{"compound": "La6HfNbBi10", "space_group": "P-31m", "method": "WC", "calculated band gap Eg [eV]": 0.0}
{"compound": "AlB2-type TaB2", "space_group": "P6/mmm", "system": "uniaxially strained by -1.5% along [0001]", "experiment": "unstrained TaB2 (P6/mmm): band gap 0 eV (metallic, no gap)", "method": "DFT-LDA", "calculated band gap Eg [eV]": 0.0}
{"compound": "Ag2HgSiS4", "space_group": "Pmn2_1", "system": "ε_biax = -4.5% in the (001) plane, all other strains zero", "method": "GW (G0W0@PBEsol)", "calculated band gap Eg [eV]": 1.5}
{"compound": "Ta6AlGaP", "space_group": "P-6", "system": "at the lattice parameters of Zr6AlGaP", "method": "HSE06 hybrid DFT", "calculated band gap Eg [eV]": 0.0}
{"compound": "CuCoRhF6", "space_group": "P312", "system": "↑↑ spin arrangement", "method": "CAM-B3LYP", "calculated band gap Eg [eV]": 4.5}
{"compound": "cubic Li2S", "method": "HSE06@PBE", "calculated band gap Eg [eV]": 4.3}
{"compound": "CdTiN2", "space_group": "Pna21", "method": "DFT (PBEsol)", "calculated band gap Eg [eV]": 2.1}
{"compound": "PdNiGe2", "space_group": "P2_1/m", "system": "uniaxial strain ∥ [001]: -3.6%, transverse dimensions constant", "method": "HSE06 hybrid DFT", "calculated band gap Eg [eV]": 0.0}
{"compound": "CdHg4S3Te2", "space_group": "Imm2", "method": "HSE06 hybrid DFT", "calculated band gap Eg [eV]": 0.3}
{"compound": "Sc3Al", "space_group": "Pm-3m", "method": "r²SCAN-L", "calculated band gap Eg [eV]": 0.0}
{"compound": "RuGeO4", "space_group": "Cmmm", "system": "at the lattice parameters of RuWO4", "method": "LDA (VWN)", "calculated band gap Eg [eV]": 0.0}
{"compound": "Nb3Pt4", "space_group": "I4/mmm", "method": "DFT (PBEsol)", "calculated band gap Eg [eV]": 0.0}
{"compound": "PbZn2S3", "space_group": "P3m1", "method": "DD-PBE0", "calculated band gap Eg [eV]": 1.8}
{"compound": "Al2TeSe2", "space_group": "P1", "method": "HSE12", "calculated band gap Eg [eV]": 3.2}
{"compound": "chalcopyrite AgAlS2", "system": "+2% (100) biaxial strain", "experiment": "unstrained AgAlS2 (I-42d): band gap 3.13 eV (single crystal, room-temperature gap)", "method": "BEEF-vdW", "calculated band gap Eg [eV]": 2.0}
{"compound": "SnF4", "space_group": "C2/c", "system": "at 1 GPa", "method": "HISS", "calculated band gap Eg [eV]": 6.7}
{"compound": "EuMg5", "space_group": "Cmmm", "method": "HSE12s", "remark": "not the ground state", "calculated band gap Eg [eV]": 0.0}
{"compound": "V2CrB6", "space_group": "P6/mmm", "method": "r2SCAN meta-GGA", "calculated band gap Eg [eV]": 0.0}
{"compound": "C16H16N2Se4", "space_group": "P-1", "system": "at the lattice parameters of C16H16N2S4", "method": "r²SCAN+D3(BJ)+SOC", "calculated band gap Eg [eV]": 1.4}
{"compound": "NaSrLaBr6", "space_group": "P3", "method": "GW (G0W0@HSE06)", "calculated band gap Eg [eV]": 6.6}
{"compound": "Au3AgIn3Sb2", "space_group": "I-4m2", "system": "ε_biax = -3% in the (110) plane, all other strains zero", "method": "DFT (PBEsol)", "calculated band gap Eg [eV]": 0.0}
{"compound": "VReSe4", "space_group": "Cm", "system": "6 GPa", "method": "rVV10", "calculated band gap Eg [eV]": 0.0}
{"compound": "BaSeP2O8", "space_group": "C2/m", "system": "-3% (001) biaxial strain", "method": "DFT (PBEsol)", "calculated band gap Eg [eV]": 2.9}
{"compound": "K2SrCd2Te4", "space_group": "C2/m", "system": "-2.4% biaxial strain in the (010) plane", "method": "DFT-LDA", "calculated band gap Eg [eV]": 1.0}